Calculated properties

With PBEsol+D3(BJ), we obtain for RbHgInBr6 (P312, No. 149) a calculated bandgap of 2.08 eV.
With r2SCAN+D3(BJ), we obtain for TaMo3S4Se2Te2 (P3m1, No. 156) (remark: without LO-TO splitting) a highest Γ-point phonon frequency of 444 1/cm.
With r2SCAN+rVV10, we obtain for ilmenite NiTiO3 (R-3) (-1.5% uniaxial strain along [0001]) (remark: not the ground state) a mean atomic volume of 9.8 Å3/atom. Measurements on unstrained NiTiO3 (R-3) find a volume of 10.08 Å³/atom (diffraction).
With DFT-HSE06, we obtain for ordered TiS0.4Se1.2Te0.4 (P3m1, No. 156) (-1% biaxial strain in the (0001) plane) a D(E) averaged from about 0.4 eV below to about 0.4 eV above E_F of 0.240 states/eV per atom.